First-principles data

Crystal; Space group; System; Method; Remark; Result; lab value
Ge4Si5C3; P3m1, No. 156; -; r²SCAN-L; -; mean density of states in a window of roughly ±0.4 eV centred on EF 0.104 states/eV per atom; -
Al6PAs5; R3, No. 146; -; hybrid DFT (HSE06); -; "volumetric mass density 3.500 g/cm³; average nearest-neighbor distance 2.422 Å; a 6.893 Å; c-axis lattice parameter 19.63 Å; average Al-site bond length (4 nearest neighbors) 2.443 Å"; -
HgGa4P4Te; R3m, No. 160; -; SCAN; -; mean density of states in a window of roughly ±0.2 eV centred on EF 0.059 states/eV per atom; -
Lu2VNiO6; R-3, No. 148; same cell size and shape as La2VNiO6; DFT (PBEsol); doubtful; "mean density of states in a window of roughly ±0.2 eV centred on EF 0.421 states/eV per atom; spin polarisation in the vicinity of the Fermi level -99.98 %; highest spin magnetic moment among all atomic sites 1.370 μ_B"; -
In5GaN3As3; P3m1, No. 156; under an applied pressure of 20 GPa; SCAN; -; mean density of states in a window of roughly ±0.4 eV centred on EF 0.247 states/eV per atom; -
CTe2; Pbcn; at 1.5 GPa; PET-OMat-S+D3(BJ) (machine-learned potential); -; volume 26.2 Å³ per atom; -
Fe2Mg2OTe3; P-4m2, No. 115; all spins aligned parallel; N12; -; calculated band gap 0.00 eV; -
SrCaCu2As2; P-3m1, No. 164; +1.5% axial strain in the [0001] direction; hybrid DFT (HSE06); -; calculated band gap 0.43 eV; -
NiRe2O8; P-3; spins 120° spiral; rev-vdW-DF2; -; magnetic moment per atom 0.00 μB/atom; -
Sc3CoIn2; P4/mmm; at 10 GPa; DFT (PBEsol); -; magnetic moment per atom 0.00 μB/atom; -
Ag3CuS2; I41/a, No. 88; -; DFT (r2SCAN); doubtful; directionally averaged hole effective mass (harmonic mean) 0.748 m₀; -
PtCu5Al6; Cmmm, No. 65; -; MACE-MPA-0 (machine-learned potential); doubtful: it relaxed to a cell whose proportions differ from the given one's by over 8%; lowest Γ-point phonon frequency excluding acoustic modes (imaginary reported as negative) -65.72 1/cm; -
NaBaLaBr6; P3; +0.5% biaxial strain in the (0001) plane; PET-MAD-S 1.6 (machine-learned potential); -; volume 30.8 Å³ per atom; -
Fe2ZrGe2; I4/mmm, No. 139; -; PET-OMat-S (machine-learned potential); -; "C44 67.42 GPa; Poisson's ratio νH in the Hill approximation 0.351; vL (polycrystal) 5.353 km/s; transverse sound velocity vt of the polycrystalline aggregate 2.565 km/s; Debye temperature from elastic constants 348.4 K"; -
ZrS; P4/nmm, No. 129; biaxial ε∥ = +1.5%, (110) plane; DFT (r2SCAN); -; volume 18.5 Å³ per atom; unstrained ZrS (P4/nmm): volume = 19.88 Å³/atom (diffraction)
SrMg4Ge3; P4/mmm, No. 123; -; DFT (PBEsol); without LO-TO splitting; highest phonon wavenumber at q = 0 (without LO–TO splitting) 289 1/cm; -
PCl5; P4/nmm; -; r²SCAN+D3(BJ); -; directionally averaged hole effective mass (harmonic mean) 1.919 m₀; -
C17Fe5PtO16; P-1, No. 2; -; HSE06+D3; -; calculated direct band gap 2.582 eV; -
InGaAsSb; P4/mmm; at 0.5 GPa; BEEF-vdW; -; "mean density of states in a window of roughly ±0.2 eV centred on EF 0.616 states/eV per atom; average electron speed at the Fermi level 7.652 10⁵ m/s"; -
CuFeO2; P63/mmc; spins up-up-down-down; hybrid DFT (HSE06); -; highest spin magnetic moment among all atomic sites 1.033 μ_B; CuFeO2 (R-3m): ordered moment = 4.4 μB (for Fe, by neutron diffraction)
KHSO3; P-1, No. 2; -; SCAN; doubtful; directionally averaged hole effective mass (harmonic mean) 4.458 m₀; -
Sr2BiI; P4/mmm, No. 123; same cell size and shape as Ca2BiI; DFT (PBEsol); -; "mean density of states in a window of roughly ±0.2 eV centred on EF 0.164 states/eV per atom; average electron speed at the Fermi level 4.008 10⁵ m/s; Hill shear modulus 19.43 GPa; VRH-averaged elastic modulus E 51.59 GPa; C11 66.93 GPa; C12 58.22 GPa"; -
CuAlS2; P-4m2, No. 115; -; DFT (r2SCAN); -; formation energy -0.97 eV/atom; -
Ag5SnSb; P4/mmm, No. 123; -; optPBE-vdW; -; formation energy 0.08 eV/atom; -
Mg5Pd4Ni; P4/mmm, No. 123; -; DFT (r2SCAN); -; volume 15.3 Å³ per atom; -
RaO; P63/mmc; -; GAM; -; "Hill shear modulus 21.63 GPa; VRH-averaged elastic modulus E 57.48 GPa; energy relative to the rock-salt phase 35.38 meV atom⁻¹; Poisson's ratio νH in the Hill approximation 0.329; vL (polycrystal) 3.188 km/s"; -
La3Cu2O7; I4/mmm, No. 139; -; CHGNet 0.3.0 (machine-learned potential); without LO-TO splitting; highest phonon wavenumber at q = 0 (without LO–TO splitting) 583 1/cm; -
CaRuN3; Cmcm; -; PBEsol+DMFT; -; "largest persistent d-electron local moment in the paramagnet 0.095 μ_B; largest instantaneous d-shell magnetic moment 1.573 μ_B; QP mass enhancement 1.078"; -
Ba2In2O5; Ima2, No. 46; biaxial ε∥ = -1%, (001) plane; DFT (PBEsol); -; CBM effective mass 0.26 m₀; -
Sr10N4SeS3; P1, No. 1; biaxial ε∥ = -3%, (010) plane; DFT (PBEsol); -; calculated band gap 0.78 eV; -
Mg3Lu4Ga; P4/mmm, No. 123; same cell size and shape as Mg3Y4Ga; DFT (r2SCAN); -; "average nearest-neighbor distance 3.218 Å; average Lu-site bond length (14 nearest neighbors) 3.460 Å"; -
MgCdB4; Cm, No. 8; -; r²SCAN+D4; doubtful: it includes the strain energy of another functional's geometry; formation energy 0.15 eV/atom; -